First-principles data

Task: estimate the BEEF-vdW result for NaSb [P21/c].
Answer: theoretical direct gap Eg^dir 0.61 eV
Experimentally, it has a band gap of 0.82 eV.

Q: What does r2SCAN+D4 give for CsCu2I3 [Cmcm]?
A: The enthalpy of formation is -0.71 eV/atom.

Task: estimate the PBE0 result for Heusler Ni2MnSn [Fm-3m].
Answer: enthalpy of formation -0.33 eV/atom
Experiment gives it a formation enthalpy of -118.8 kJ/mol, or -0.3078 eV/atom (298 K, direct reaction calorimetry).

Q: What does RPBE give for PbTaSe2 [P-6m2]?
A: The net spin moment is 0.00 μB per atom.

Task: estimate the HSE06 with spin-orbit coupling result for melilite-type Sr2CdGe2OS6 (structure from r2SCAN relaxation).
Answer: theoretical VBM–CBM gap 3.56 eV
Experiment gives it a band gap of 3.62 eV (tetragonal).

Task: estimate the revPBE+D3 result for hexagonal Sc3In [P63/mmc].
Answer: μ_spin(Sc) 0.36 μB
When Sc3In (P63/mmc) is measured, the ordered moment is 0.051 μB (for Sc, magnetisation).

Task: estimate the PBE0 result for CdMoTeO6 [P-421m].
Answer: a-axis lattice constant 5.279 angstrom and cell length c 9.355 angstrom
As measured, it has a = 5.284, c = 9.059 Å (powder X-ray diffraction).

Q: What does RPBE give for α-Bi2O3 [P21/c]?
A: The volume is 18.9 Å^3/atom.
Experiment gives Bi2O3 (P21/c) a volume of 16.51 Å³/atom (diffraction).